Simulation summary

monoclinic WZrSe<sub>4</sub> [P2/m, no. 10] (at the lattice parameters of ZrTiSe<sub>4</sub>) was studied in rVV10, where its density of states within about 0.2 eV of the Fermi level equals 0.699 states/eV per atom.
Within HSE06+D3(BJ), orthorhombic ordered LaI<sub>2.5</sub>Br<sub>0.5</sub> [Amm2, no. 38] is found to have a bulk modulus of 25 GPa.
monoclinic LaAg<sub>5</sub>Ba<sub>2</sub>Se<sub>5</sub>S [Cm, no. 8] (biaxial ε<sub>∥</sub> = -0.5%, (010) plane) was studied in GGA-PBEsol, where its energy relative to the unstrained cell equals 0.346 meV/atom and its mean in-plane stress, positive in tension equals -0.449 GPa.
Within r²SCAN, rhombohedral Li<sub>2</sub>NaAsBr<sub>6</sub> [R-3, no. 148] (remark: doubtful) is found to have a mean electron mass of 2.54 electron masses.
Within GGA-PBEsol, tetragonal InAgCa<sub>2</sub> [P4/mmm, no. 123] is found to have a lowest optical phonon at the zone centre (negative if imaginary) of 74.21 cm⁻¹.
Experiment gives MnGa4 (Im-3m) an ordered moment of 0.8 μB (for Mn, at 1.5 K, by neutron powder diffraction, on a polycrystal). Within r²SCAN, MnGa4 [Im-3m] (-1% biaxial strain in the (111) plane) is found to have a density of states within about 0.4 eV of the Fermi level of 0.242 states/eV per atom, a highest zone-centre vibration of the computed cell of 354.6 cm⁻¹, a largest spin moment on one atom of 1.899 μB, an energy relative to the unstrained cell of 2.307 meV/atom and a mean in-plane stress, positive in tension of -2.162 GPa.
BeHg4SSe4 [R3m] was studied in HSE06, where its volume equals 26.2 Å³ per atom.
monoclinic LuSbS<sub>4</sub> [C2/c, no. 15] was studied in SevenNet-0 (machine-learned potential), where its shear modulus (Hill average) equals 15.39 GPa, its Young's modulus (Hill average) equals 42.66 GPa, its Poisson's ratio (Hill average) equals 0.386, its longitudinal speed of sound in a polycrystal equals 3.982 km/s, its transverse speed of sound in a polycrystal equals 1.715 km/s and its elastic Debye temperature equals 204.4 K.
Within HSE06, orthorhombic SnY [Cmcm, no. 63] is found to have a lowest optical phonon at the zone centre (negative if imaginary) of 72.75 cm⁻¹.
tetragonal Ag<sub>5</sub>Hf [P4/mmm, no. 123] was studied in optB88-vdW, where its calculated band gap equals 0.00 eV.
Within HISS, triclinic LiC<sub>2</sub>HO<sub>2</sub> [P-1, no. 2] (uniaxial [100] strain of +1.5%) is found to have a calculated smallest direct gap of 5.262 eV.
Within r²SCAN+D3(BJ), tetragonal ZnPt<sub>2</sub>Au [I-4m2, no. 119] (biaxial ε<sub>∥</sub> = -3%, (001) plane) is found to have a volume of 15.0 Å³ per atom.
Within r²SCAN, monoclinic AlGaLa [C2/m, no. 12] is found to have a resistivity at 300 K of 65.6 μΩ cm.
monoclinic CdAg<sub>2</sub>GeS<sub>3</sub>Se [Cm, no. 8] was studied in HLE16 (remark: doubtful), where its hole mass (harmonic mean over directions) equals 1.491 m_e.
Within SevenNet-l3i5 (machine-learned potential), rhombohedral Zn<sub>4</sub>CdSe<sub>4</sub>Te [R3m, no. 160] (biaxial ε<sub>∥</sub> = -0.8%, (11-20) plane) is found to have a lowest optical phonon at the zone centre (negative if imaginary) of 23.20 cm⁻¹.
In the lab, BN (F-43m) shows a band gap of 6.1 eV (cubic). BN [F-43m] was studied in LDA, where its calculated band gap equals 4.46 eV.